When Al<sub>2</sub>SiS in #122 is calculated with r2SCAN, the average volume per atom is 22 Å³/atom.
When Sr<sub>3</sub>Ge<sub>2</sub>Sb<sub>4</sub> in #14 is calculated with r²SCANh, the calculated lowest direct bandgap is 1.18 eV, the theoretical density is 4.97 g/cc and the energy above the lowest-energy combination of other phases is 22 meV atom⁻¹.
When rock-salt sodium fluoride is calculated with r2SCAN, the theoretical density is 2.87 g/cc, the energy above the lowest-energy combination of other phases is -623 meV atom⁻¹ and the E<sub>coh</sub> is 3.93 eV atom⁻¹. In experiments on it, the density is 2.8 g/cm³ (villiaumite) and the cohesive energy is 181.8 kcal/mol (experimental atomization energy per formula unit).
When BiInSe3 in P321 is calculated with r²SCAN+rVV10, the E<sub>form</sub> is -0.5 eV atom⁻¹.
When LiBC (lithium borocarbide) in #194 (gap: HSE06, wavelength: 589, thickness: 500) is calculated with r²SCAN with independent particles and HSE06's gap, at long wavelengths, the independent-particle refractive index in the long-wavelength limit is 3.05 and the IPA birefringence Δn(0) in the static limit is 0.459.
When In<sub>3</sub>GaAl<sub>4</sub>As<sub>8</sub> in #81 is calculated with r2SCAN, the theoretical density is 4.70 g/cc, the energy above the lowest-energy combination of other phases is 9 meV atom⁻¹ and the E<sub>coh</sub> is 3.46 eV atom⁻¹.
When FrLuO<sub>2</sub> in #166 is calculated with r²SCAN+rVV10, the rigidity modulus is 53 GPa and the Young's modulus (Y) is 134 GPa.
When a He interstitial defect (He<sub>i</sub>) in Ta<sub>4</sub>Ga<sub>2</sub>C<sub>3</sub> in #194 is calculated with r2SCAN, the binding energy of an extra helium atom to the host lattice is -1.87 eV, the effective volume of one added helium atom is 3.8 Å³ and the change in total magnetic moment of the cell on adding one He atom is 0.00 μB.
We ran r2SCAN on the neutral Ba vacancy (V<sub>Ba</sub>) in BaIrAs<sub>2</sub> in #12 and found that its vacancy-induced change in total magnetic moment is 0.00 μB.
We ran r2SCAN on CuHgBe2InTe5 in P1 and found that its E<sub>form</sub> is -0.3 eV atom⁻¹.
When alpha-tin monoxide in #129 is calculated with HSE06, the calculated energy gap is 0.3 eV. Experiment gives it a band gap of 0.7 eV.
We ran r2SCAN on Sr<sub>2</sub>La<sub>5</sub>Th<sub>5</sub>O<sub>18</sub>I<sub>3</sub> in #63 and found that its theoretical density is 6.49 g/cc, its energy above the lowest-energy combination of other phases is 79 meV atom⁻¹ and its E<sub>coh</sub> is 6.87 eV atom⁻¹.
When NaScTe2 in R-3m is calculated with r²SCAN+rVV10, the theoretical density is 4.72 g/cc, the energy above the lowest-energy combination of other phases is -95 meV atom⁻¹ and the E<sub>coh</sub> is 4.00 eV atom⁻¹.
We ran r2SCAN on CrO(PO<sub>4</sub>) in #62 and found that its E<sub>form</sub> is -2.1 eV atom⁻¹.
We ran r²SCAN+rVV10 on the (20-21) surface plane of Hf<sub>2</sub>S (dihafnium sulfide) in #194 and found that its surface formation energy is 1.9 J/m2.
When the (101) surface plane of CaSc<sub>2</sub>S<sub>4</sub> in #62 is calculated with r2SCAN, the surface formation energy is 0.8 J/m2.
We ran r2SCAN on BeB<sub>4</sub> (beryllium tetraboride) in #62 and found that its net spin moment is 0.0 μB/atom.
When the (201) surface plane of L10 PdHg is calculated with r2SCAN, the work function φ is 4.5 eV.
When Y<sub>4</sub>AuS<sub>2</sub> in #63 is calculated with r2SCAN, the calculated energy gap is 0.0 eV.
When Sc<sub>2</sub>CoRhGe<sub>2</sub> in #11 is calculated with r2SCAN, the average volume per atom is 16 Å³/atom.
When the neutral N vacancy (V<sub>N</sub>) in Ti<sub>3</sub>B<sub>8</sub>O<sub>6</sub>N<sub>8</sub> in #147 (nitrogen chemical potential at its upper limit) is calculated with r2SCAN, the energy of formation is 6.8 eV.
When the (0001) surface plane of MoTe<sub>2</sub> (molybdenum ditelluride) in #190 is calculated with r²SCAN+D4, the surface formation energy is 0.1 J/m2.
We ran r²SCANh on KBa<sub>2</sub>BiI<sub>2</sub> in #164 and found that its net spin moment is 0.0 μB/atom.
We ran r2SCAN on CuMgWMoO<sub>8</sub> in #2 and found that its average volume per atom is 11 Å³/atom.
We ran PBEsol on Ti9Ta3Sn3C8As3 in Pm and found that its theoretical density is 7.67 g/cc, its energy above the lowest-energy combination of other phases is 43 meV atom⁻¹ and its D(E<sub>F</sub>) is 0.46 per eV per atom.
We ran HSE06 on Ca<sub>3</sub>ScAlSiS<sub>8</sub> in #14 and found that its calculated lowest direct bandgap is 3.29 eV.
We ran r2SCAN on interstitial He in Sc5Pd4Pt5ZnSn4 in I-4 and found that its change in total magnetic moment of the cell on adding one He atom is 0.00 μB.
When ε-indium monoselenide is calculated with r²SCAN+rVV10, the compression modulus is 28 GPa. Experimentally, InSe (R3m) has a bulk modulus of 34.6 GPa (the Reuss average, a lower bound, from the elastic constants).
We ran r²SCAN+rVV10 on wurtzite-derived Zn2SbN3 in Cmc21 and found that its theoretical density is 6.37 g/cc, its energy above the lowest-energy combination of other phases is 30 meV atom⁻¹ and its E<sub>coh</sub> is 3.45 eV atom⁻¹.
We ran r2SCAN on NaBaScMoO<sub>6</sub> in #216 and found that its net spin moment is 0.0 μB/atom.
We ran r²SCAN+rVV10 on Rb<sub>5</sub>Gd<sub>2</sub>Sc<sub>3</sub>O<sub>10</sub> in #63 and found that its maximum atomic magnetic moment μ<sub>max</sub> is 6.84 μB.
We ran r²SCAN+U on NiAl2O4 in Pnma and found that its maximum atomic magnetic moment μ<sub>max</sub> is 1.70 μB, its μ_0M_s is 0.00 T and its ferromagnetic stabilization energy relative to the lowest competing magnetic order is -10 meV per magnetic atom.